Simulation summary

AgCo2La2 (Cmmm, #65)
functional: r2SCAN
density: 7.36 g/cm³
energy above competing phases: 49 meV/atom
cohesive energy: 4.12 eV/atom
states at Fermi level: 0.54 per eV per atom

grattarolaite (Fe3O7P) (R3m, #160), transition: Néel
functional: HSE06 fit to orders, Monte Carlo
Néel temperature by the fit to orders in HSE06: 205 K
experiment: Néel temperature = 175 K (magnetic susceptibility)

AlCuY (P-62m, #189)
functional: r2SCAN
formation energy: -0.49 eV per atom

Si2BP (Cc, #9)
functional: HSE06
calculated band gap: 0.79 eV

Ni12CaB6 (R-3m, #166)
functional: r2SCAN
density: 7.12 g/cm³
energy above competing phases: -57 meV/atom
cohesive energy: 5.36 eV/atom
states at Fermi level: 0.45 per eV per atom

chromium gallium carbide MAX phase (P6_3/mmc, #194), non-spin-polarized
functional: r2SCAN
formation energy: -0.02 eV per atom

V9Fe3Ga4 (Pm)
functional: r2SCAN
density: 7.24 g/cm³
energy above competing phases: 44 meV/atom
cohesive energy: 4.41 eV/atom
states at Fermi level: 0.63 per eV per atom

CrGa4 (Pnnm)
functional: r2SCAN
largest atomic moment: 3.48 μB
magnetisation: 0.00 T
size of the spin polarisation at Fermi level: 0.00 %
lead of parallel spins over the best other order: -165 meV per magnetic atom

HfBa2O4 (I4/mmm, #139)
functional: the RPA on the bulk modulus (on r2SCAN's orbitals)
bulk modulus by the RPA: 123 GPa

Cu2CdSiTe2Se2 (C2)
functional: HSE06
calculated least direct gap: 1.32 eV
calculated band gap with spin-orbit coupling: 1.21 eV

monoclinic FeAsO4 (P21/c)
functional: r2SCAN
volume: 12.5 Å³ per atom
experiment: volume = 12.36 Å³/atom (diffraction)

YRuO3 (Pnma)
functional: r2SCAN
gain of the lowest order found, collinear or not, over the try's own: 0.0 meV per magnetic atom
gain of a non-collinear order with the crystal held: 0.0 meV per magnetic atom
gain of a non-collinear order over the lowest collinear one: 0.0 meV per magnetic atom
gain of a non-coplanar order over the lowest flat or collinear one: 0.0 meV per magnetic atom
lead of the lowest order, collinear or not, over parallel spins: 9 meV per magnetic atom
magnetisation with spins free to turn: 0.00 T